Calculated properties

According to CHGNet 0.3.0 (machine-learned potential), orthorhombic GeSiTi in F222 (-1.5% strain applied along the [100] axis) has a V/N of 15 Å³/atom.
At the DFT-PBE level, rhombohedral ordered InP₀.₅As₀.₅ in R3m shows an energy difference ΔE with respect to the Cm phase of 2.24 meV per atom.
At the DFT-PBEsol level, a sheet of InGaSe2 (remark: doubtful) shows an IP of 5.9 eV.
According to DFT (r2SCAN), rhombohedral MgO₈Ti₄ in R3̄m (under biaxial strain of -0.8% in the (0001) plane) has an a-axis length of 5.938 Å, a unit-cell parameter c of 14.22 Å, a ρ_calc of 3.944 g cm⁻³, an average distance from each atom to its closest neighbor of 1.995 Å, a shortest bond length from Mg to its first coordination sphere of 2.128 Å and a longest Mg bond length in the first coordination shell of 2.128 Å.
At the SCAN level, cubic Cl₃Fe in Pm3̄m (under an applied pressure of 4 GPa) shows a highest spin moment of any atom of 3.744 μ_B. Experimentally, Cl3Fe (R-3) at ambient pressure has an ordered moment of 4.3 μB (for Fe, 4.2 K, neutron diffraction).
At the DFT-PBE level, a freestanding sheet of HfSSe shows a computed electronic band gap of 0.9 eV.
According to WC, SnGeO4 in Cmmm (-1.5% biaxial strain in the (010) plane) has a hole eff. mass (directional harmonic avg.) of 1.386 m0.
According to DFT-PBE, tetragonal ordered KCl₀.₅Br₀.₅ in P4/mmm (under an applied pressure of 3 GPa) has a relative change in volume ΔV/V_0 of -13.38 %.